Simulation summary

We ran rev-vdW-DF2 on Ga4SbAs3 (Cm) (+3% uniaxial deformation along [001]) and found that its theoretical band gap is 0.00 eV. In the lab, GaAs0.75Sb0.25 (alloy, F-43m) shows a band gap of 1.08 eV (film, 300 K, photoemission). We ran DD-RSH-CAM on BaSrCa2Bi2O (I4mm) and found that its theoretical band gap is 1.06 eV. When PdNi12Ag3 (P4/mmm) is calculated with HSE12s, the theoretical band gap is 0.00 eV. We ran GW (G0W0@PBEsol) on MnCo (R-3m) (remark: not the ground state; doubtful) and found that its theoretical band gap is 0.00 eV. When BaCu2P2 (P4/nmm) (under biaxial strain of -1.5% in the (001) plane) is calculated with MS-B86bl, the theoretical band gap is 0.00 eV. When La2Co3RuGe4 (P-4m2) is calculated with PBEsol+SOC, the theoretical band gap is 0.00 eV. When SrNi2Ga2 (I4/mmm) (keeping the SrNi2Si2 lattice) is calculated with DFT-r2SCAN, the theoretical band gap is 0.00 eV. We ran MGGAC on ZnSnBi2 (Pmmn) and found that its theoretical band gap is 0.00 eV. We ran DFT-r2SCAN on Ta3Ti3Ir2 (R32) and found that its theoretical band gap is 0.00 eV. When SrTaNO2 (Pmc21) (+2% uniaxial deformation along [010], cell otherwise fixed) is calculated with DFT-HSE06, the theoretical band gap is 2.37 eV. Experiment gives unstrained SrTaNO2 (alloy, I4/mcm) a band gap of 2.16 eV (diffuse reflectance). When NiAgSn2 (P21/m) (-1.5% uniaxial deformation along [010]) is calculated with DFT-HSE06, the theoretical band gap is 0.00 eV. When TiFeCoSi (P4222) is calculated with optB86b-vdW, the theoretical band gap is 0.00 eV.